According to PET-OMat-S (machine-learned potential), a Pd_{Fe}^{0} center (site 2 of 2) in Fe6PtPd in P4/mmm (supercell size: 32 atoms, reference: pure elements) has a formation energy E_f of -0.26 eV. According to PBE, the ordered In0.2Ga0.4Al0.4Sb(11-20) surface in R3m (4.5 Å slab) has an ionisation energy of 4.95 eV. According to PBE, MnCuInAl in P4mm (remark: without LO-TO splitting) has an ω_max(Γ) of 285 1/cm. According to PBE+D3(BJ), a sheet of ZrTiSe4 in P2/m (1 layer) has a cleavage energy of 0.51 J/m^2. According to MACE-MPA-0 (machine-learned potential), a Ti_{i}^{0} center in ordered Zr0.5Ti0.5H in Pmmm (supercell size: 32 atoms, reference: pure elements) has a formation energy E_f of 2.13 eV. According to r²SCAN+D3(BJ), a Se_{W}^{0} center in NbW2MoSe8 in P-6m2 (36 atoms per supercell) has an average nearest-neighbor outward relaxation at the defect site of 0.138 angstrom and a largest atomic shift in the host crystal of 0.205 angstrom. At the PBEsol level, Ge7C in C2/m shows a unit cell dimension a of 12.55 angstrom, a b of 7.642 angstrom and a lattice parameter c of 9.059 angstrom. At the PBEsol level, the (100) surface of Ba2Ni5Ge4 in C2/m (16.2 Å film) shows a surface energy γ of 1.08 J/m^2. At the PBEsol level, HfWSn2Si4O16 in P-4m2 shows a computed E_g of 0.00 eV. According to r2SCAN, the C54 titanium digermanide(100) surface (6.2 Å slab) has an E_vac − E_F of 4.13 eV. According to PBEsol, IrCu in P-6m2 has a unit cell dimension a of 2.652 angstrom, a lattice parameter c of 4.267 angstrom, a density ρ of 16.34 g cm⁻³, a mean nearest-neighbor separation of 2.626 angstrom and a shortest interatomic contact of 2.626 angstrom. According to PET-MAD-S 1.6 (machine-learned potential), the ScInAlN3(11-20) surface in P3m1 (4.7 Å slab) has a surface energy γ of 2.62 J/m^2. According to PBE, LiBC5 in Amm2 has a unit cell dimension a of 3.848 angstrom, a b of 7.639 angstrom, a lattice parameter c of 4.425 angstrom, a density ρ of 1.987 g cm⁻³, a mean nearest-neighbor separation of 1.587 angstrom and a shortest interatomic contact of 1.442 angstrom. At the PBEsol level, the Al2Cu(100) surface in C2/m (15.9 Å slab) shows a mean nearest-neighbor separation of 2.566 angstrom, a slab thickness d between the centres of the outermost atoms of 14.79 angstrom and a shortest interatomic contact of 2.455 angstrom. According to PBE, the (100) surface of Na4MgTe2Cl2 in I4/mmm (11.8 Å film) has a surface energy γ of 0.12 J/m^2. According to LDA, the (11-20) surface of wurtzite ZnTe in P63mc (4.2 Å film) has a computed lowest direct bandgap of 2.643 eV. When ZnTe (P63mc) is measured, the optical gap is 3.13 eV (nanostructure, 1.5 nm, (11-20) face, UV-Vis absorption). At the PBE+D3(BJ) level, a sheet of CuI (copper iodide) in P4/nmm (3-layer) shows a direction-averaged hole mass m_h (harmonic mean) of 0.497 m0. According to PET-MAD-S 1.6 (machine-learned potential), the Ca2P(11-20) surface in R-3m (14.6 Å slab) has a surface energy γ of 0.82 J/m^2. At the PBEsol level, a N_{i}^{0} center in YScN2 in P3m1 (supercell size: 36 atoms, reference: pure elements) shows a formation energy E_f of 2.40 eV. According to PBEsol, a neutral Pd-on-Lu antisite in LuPd3 in Pm-3m (32-atom cell) (remark: doubtful) has an electronic DOS in a window of about ±0.4 eV centered on the Fermi energy of 0.669 states/eV per atom. According to PBEsol, Ge4CoSi11 in Cm (far pair) has a closest separation of the Co atom pair of 4.889 angstrom. According to PBEsol, Cs4PdNiSb4 in C2/m has an atomic volume of 37.0 Å^3/atom. At the PBE0@PBE level, the ordered Mg0.5Zn0.5O(010) surface in Cm (4.9 Å slab) shows an electron affinity (EA) of 2.83 eV. At the PBEsol level, a neutral Ni vacancy in NiCu2 in Immm (27-atom cell) (remark: doubtful) shows an electronic DOS in a window of about ±0.4 eV centered on the Fermi energy of 0.776 states/eV per atom. According to PBEsol, a V_{Mo}^{0} center in ordered Mo0.5W0.5O3 in P4mm (32 atoms per supercell) has a net spin magnetisation per cell of 0.000 Bohr magnetons and a largest atomic spin magnetic moment of 0.000 Bohr magnetons. According to HSE06, a sheet of 3R-MoSSe in R3m (2-layer) has a computed E_g of 1.42 eV. When MoSSe (P3m1) is measured, the band gap is 1.96 eV (film, 1 layer, 13 K, scanning tunnelling spectroscopy). At the r2SCAN level, a Br_{S} center (site 2 of 5) in ordered Hg0.2Mg0.8S in Cm (1/15 substitution) (remark: doubtful: the moment doesn't fit the electron count, so bands are partly filled on this k-mesh) shows a net spin magnetisation per cell of 0.556 Bohr magnetons and a largest atomic spin magnetic moment of 0.058 Bohr magnetons. At the AM05 level, a V_{N}^{0} center (next to 4 Si) in ordered Ge0.5Si2.5N4 in R-3m (28 atoms per supercell) (remark: doubtful) shows a net spin magnetisation per cell of 0.264 Bohr magnetons and a largest atomic spin magnetic moment of 0.092 Bohr magnetons. At the LDA level, a sheet of TaSe2 (tantalum diselenide) in P63/mmc (2-layer) shows an E_vac − E_F of 5.67 eV. In the lab, TaSe2 (P63/mmc) shows a work function of 5.5 eV (film, 4 layers, in-situ ultraviolet photoemission). At the LDA level, V3Sb2 in R-3m shows a ΔH_f of -0.16 eV per atom. At the r2SCAN level, a (110) slab of ZnO (zinc(II) oxide) in F-43m (9.7 Å slab) shows a computed E_g of 1.53 eV. Experiment gives bulk ZnO (zinc blende, F-43m) a band gap of 3.27 eV. According to optB88-vdW, a sheet of GeSb2SeTe3 in R3m (1L nanosheet) (remark: doubtful) has an electron affinity (EA) of 5.25 eV.